PbSiGe₂ [P3m1, no. 156], -2.25% uniaxial strain along [0001]
functional: GGA-PBE
volume per atom: 27 Å³ per atom

In₃P₂Sb [Imm2, no. 44]
functional: PBE+D3(BJ)
formation energy per atom: -0.1 eV atom⁻¹

Zn₂Cd₂S₃Se [P3m1, no. 156]
functional: GGA-PBEsol
theoretical energy gap: 1.2 eV

TiF₂Cl₂ [Cmmm, no. 65], -0.5% biaxial strain in the (010) plane
functional: PBE0
theoretical minimum vertical band gap: 3.363 eV

nickel digermanide [Cmce, no. 64], +2% biaxial strain in the (001) plane, other dimensions held
functional: GGA-PBEsol
electronic DOS in a window of about ±0.4 eV centered on the Fermi energy: 0.387 states/eV per atom
average in-plane stress (σxx + σyy)/2 (tensile > 0): 5.538 GPa

AgPd₃ [I4/mmm, no. 139]
functional: EAM (force field)
lowest Γ-point phonon frequency excluding acoustic modes (imaginary reported as negative): 127.5 cm⁻¹

Sn₃CdO₄ [Cm, no. 8]
functional: rev-vdW-DF2
cell length a: 5.148 Å
unit-cell edge length b: 4.570 Å
c-axis lattice parameter: 11.40 Å
mass density: 6.692 g/cc
average distance from each atom to its closest neighbor: 2.160 Å
lattice angle β of the conventional cell: 99.88 deg

Sc2O3 [P42/mcm]
functional: DFT-LDA
formation energy per atom: -3.5 eV atom⁻¹
measured: Sc2O3 (Ia-3): formation enthalpy = -3.949 eV/atom

TaHfO₄ [P-4m2, no. 115]
functional: GGA-PBE
mass density: 10.66 g/cc
average distance from each atom to its closest neighbor: 2.064 Å
cell length a: 3.589 Å
c-axis lattice parameter: 5.123 Å
average Ta-site bond length (4 nearest neighbors): 2.052 Å

KH₂PO₃Te [Cm, no. 8]
functional: SevenNet-l3i5+D3(BJ) (machine-learned potential)
remark: without LO-TO splitting
top zone-centre optical mode: 2434 cm⁻¹

SnZrO3 [Pm-3m], at 5 GPa
functional: r²SCAN
remark: without LO-TO splitting
top zone-centre optical mode: 600 cm⁻¹

Ga₅AsSb₄ [R3m, no. 160], +2% biaxial strain in the (10-10) plane
functional: PET-MAD-S 1.6 (machine-learned potential)
strain energy per atom: 7.348 meV atom⁻¹
average in-plane stress (σxx + σyy)/2 (tensile > 0): 2.058 GPa

GeSi₃O₈ [C2/m, no. 12]
functional: DFT-LDA
me*: 0.49 m₀

VTi [Pmmn, no. 59]
functional: GGA-PBEsol
electronic DOS in a window of about ±0.2 eV centered on the Fermi energy: 1.370 states/eV per atom

CuPt-ordered GaInP₂ [R3m, no. 160], +3% biaxial strain in the (0001) plane, other dimensions held
functional: HSE06@PBE
theoretical energy gap: 1.1 eV
measured: unstrained GaInP2 (CuPt-ordered, R3m): band gap = 1.8 eV (298 K, approximate, spontaneously ordered sample)

Ag₃Ca₃SbPAs [P-6, no. 174], -1% biaxial strain in the (0001) plane
functional: SevenNet-0 (machine-learned potential)
volume per atom: 22 Å³ per atom

RbCsO [F-43m, no. 216], -1% biaxial strain in the (001) plane
functional: r²SCAN
volume per atom: 28 Å³ per atom

Al6N3PAs2 [Cm], -3% uniaxial strain along [001]
functional: revPBE+D3(BJ)
theoretical minimum vertical band gap: 0.429 eV

TiC₂O₆ [C2, no. 5]
functional: HSE
theoretical energy gap: 5.0 eV

4H-silicon carbide [P6₃mc, no. 186], +4.5% biaxial strain in the (0001) plane
functional: GGA-PBE
volume per atom: 11 Å³ per atom
measured: unstrained SiC (24-layer polytype, R3m): volume = 10.37 Å³/atom (diffraction)

Ga₃PAs₂ [Cm, no. 8], Imm2 order
functional: GFN1-xTB (tight binding)
ΔE vs. Cm order: -0.866 meV atom⁻¹

orthorhombic tridymite (silica) [C222₁, no. 20], -0.8% uniaxial strain along [100]
functional: BKS (force field)
strain energy per atom: 0.163 meV atom⁻¹
σ_uniaxial (tensile > 0): -0.453 GPa

Al₅Ga₅C₆N₂ [P3m1, no. 156]
functional: PBE+D3(BJ)
theoretical minimum vertical band gap: 1.072 eV

CoMoNb [Ima2, no. 46]
functional: r²SCAN
volume per atom: 15 Å³ per atom

rock-salt yttrium nitride [Fm-3m, no. 225]
functional: GGA-PBE
volume per atom: 15 Å³ per atom
measured: volume = 14.65 Å³/atom (diffraction)

Cu₃Co₅ [Fmm2, no. 42], -0.5% biaxial strain in the (010) plane
functional: SevenNet-0 (machine-learned potential)
strain energy per atom: 0.495 meV atom⁻¹
average in-plane stress (σxx + σyy)/2 (tensile > 0): -1.382 GPa

NbTaN₂ [P-6, no. 174]
functional: DFT-LDA
electronic DOS in a window of about ±0.4 eV centered on the Fermi energy: 0.127 states/eV per atom

ZnCdSSe [P3m1, no. 156], -2.4% uniaxial strain along [0001]
functional: PET-OMat-S (machine-learned potential)
volume per atom: 25 Å³ per atom

Hg2ZnSSe2 [Cm]
functional: MACE-MPA-0 (machine-learned potential)
bulk modulus: 47 GPa

RhAl3 [Pm-3m], -2% uniaxial strain along [111]
functional: GGA-PBEsol
cell length a: 3.843 Å
mass density: 5.381 g/cc
average distance from each atom to its closest neighbor: 2.693 Å
shortest bond length from Rh to its first coordination sphere: 2.693 Å
maximum first-shell bond length around rhodium: 2.741 Å
⟨ε⊥⟩: 0.653 %

AlScSi₂O₇ [C2, no. 5], -0.75% biaxial strain in the (100) plane
functional: GLLB-SC
me*: 0.76 m₀

BiSbS₃, 2D sheet, +1.6% biaxial strain in its plane
functional: HSE06@PBE
theoretical minimum vertical band gap: 1.685 eV